DFT results

* PbSi₅C₅Sn in P3m1, trigonal: DFT (LDA) (remark: doubtful: it includes the strain energy of another functional's geometry) E_form 0.20 eV/atom
* RbCr₃NbO₉ in Pmn2₁, orthorhombic: PBE+U largest atomic spin magnetic moment 2.440 μB
* LaYAl2O6 in R32, at 8 GPa: HSE06@PBE computed smallest valence-to-conduction band gap at the same k-point 6.661 eV
* ZrTiSe4 in P2/m, +1.2% biaxial strain in the (100) plane: PBE+D3(BJ) average volume per atom 22.8 Å³ per atom [lab value: unstrained ZrTiSe4 (P2/m): volume 23.13 Å³/atom (diffraction)]
* tetragonal zirconia, +3% biaxial strain in the (110) plane: PET-OMat-S (machine-learned potential) average volume per atom 12.1 Å³ per atom [lab value: unstrained ZrO2 (P42/nmc): volume 11.16 Å³/atom (diffraction)]
* YScIn₂N₄ in P2/m, monoclinic: DFT-PBEsol average volume per atom 12.6 Å³ per atom
* ZnFe₂S₄ in Fd-3m, cubic: RPBE magnetic moment 0.29 μ_B/atom
* rosiaite-type lead metaantimonate: DFT-PBE unit-cell parameter a 5.367 Å, c-axis lattice parameter 5.468 Å, ρ 6.655 g/cm3, average nearest-neighbor distance 2.083 Å, minimum first-shell distance around Sb 2.018 Å, distance from antimony to the furthest atom in its first coordination sphere 2.018 Å [lab value: a = 5.3, c = 5.37 Å (PbSb2O6 type)]
* YAl₂BN₄ in Pm, monoclinic: PET-OMat-S (machine-learned potential) average volume per atom 12.3 Å³ per atom
* CdAlGaS4 in I-4: rev-vdW-DF2 computed smallest valence-to-conduction band gap at the same k-point 2.275 eV
* ordered Sn₀.₁₂₅Ge₀.₈₇₅ in Amm2, orthorhombic, +2% uniaxial strain along [100]: DFT-PBEsol average volume per atom 24.6 Å³ per atom
* Ru2Cu3Al5 in P4/mmm: DFT-PBE (remark: without LO-TO splitting) highest-frequency Γ mode without LO–TO splitting 381 cm^-1